Compound, Symmetry, Case, Functional, Remark, Magnetic moment per atom [Bohr magnetons per atom], measured
MnS, No. 166, -1.2% biaxial strain parallel to (0001), PBE+U, -, 0.00, -
CoCu, No. 187, -, rSCAN, -, 0.90, -
BaSr₂Mn₃O₉, No. 164, -, LAK, not the ground state, 0.61, -
ordered FeCo₂In₀.₅Al₀.₅, No. 166, "+3.6% (0001) biaxial strain, out-of-plane dimension fixed", LDA, -, 1.30, -
SrPbRu2O6, I-42m, "+2.4% biaxial strain in the (100) plane, other dimensions held", PBE, -, 0.38, -
ordered MnSe₀.₂₅Te₀.₇₅, No. 99, "+1% (001) biaxial strain, out-of-plane dimension fixed", rev-vdW-DF2, -, 0.00, -
MoTe2, Pa-3, at 1.5 GPa, r2SCAN, -, 0.68, -
Ni2AlFe, P4/mmm, -, PBE, -, 0.83, -
K₂AuMnF₆, No. 225, lattice fixed to that of K₂AgMnF₆, PBE, -, 0.40, -
YCo₃, No. 166, -2.4% biaxial strain parallel to (0001), PBEsol, -, 0.76, "unstrained YCo3 (R-3m): saturation moment per atom 0.38 μB (crystalline, average Co moment)"
MnCo₃, No. 123, -2% biaxial strain parallel to (001), PBE, -, 2.11, "unstrained Co0.75Mn0.25 (alloy, Fm-3m): saturation moment per atom 0.5 μB (magnetisation)"
Mn2ZnTe3, P-3m1, -1% uniaxial strain along [0001], LDA, -, 1.23, -
CsCl-type CoSi, Pm-3m, -, TPSS, -, 0.33, -
TiCo6Ge3Si3, P-6m2, at 6 GPa, r2SCAN, -, 0.08, -
SbNi₆AsO₁₂, No. 216, -, PBE+U, -, 0.50, -
V₃WNi₂C, No. 227, -, PBE, -, 0.00, -
Fe₃Li₃Se₄, No. 8, -, PBEsol, not the ground state, 1.07, -
LiAg₂CrO₃, No. 136, -, PBE+U, -, 0.00, -
PbRuO₃, No. 221, lattice fixed to that of BaRuO₃, r2SCAN, -, 0.46, -
Sc3Nb3Ni10B4, Amm2, -, PBE, -, 0.00, -
Ag2NiSn, Fm-3m, on the lattice of Cu2NiSn, PBE, -, 0.00, -
alpha-Fe, -, -, PBEsol, -, 2.19, saturation moment per atom 2.2 μB (bulk)
MnFe₂Ni₉, No. 164, -1.5% biaxial strain parallel to (0001), PBEsol, -, 1.17, -
FeCoMn₄O₈, No. 216, -, r2SCAN, -, 0.64, -